DFT-r2SCAN run on defect chalcopyrite CdGa2Se4 finished: a = 5.818 Å, unit-cell parameter c = 10.82 Å; vs measured: a = 5.743, c = 10.756 Å (structure refinement)
PBE+D3(BJ) run on In3GaSe3S (space group P3m1), P substituting for Se (site 2 of 3), 1 in 12 finished: a = 3.952 Å, unit-cell parameter c = 15.94 Å, ⟨d⟩ from the doped site to its 3 NNs = 2.498 Å, atomic volume change ΔΩ/Ω0 = -1.349 %
DFT-PBEsol run on Be2YTaSi2 (space group P-3m1), Lu-on-Y substitution, sublattice concentration 1/4 finished: a = 3.703 Å, unit-cell parameter c = 7.273 Å, ⟨d⟩ from the doped site to its 12 NNs = 2.926 Å, atomic volume change ΔΩ/Ω0 = -0.792 %
DFT-PBE run on Ga5AlAs6 (space group Cm) finished: a = 7.057 Å, b lattice parameter = 12.22 Å, unit-cell parameter c = 7.057 Å, lattice angle β of the conventional cell = 109.5 degrees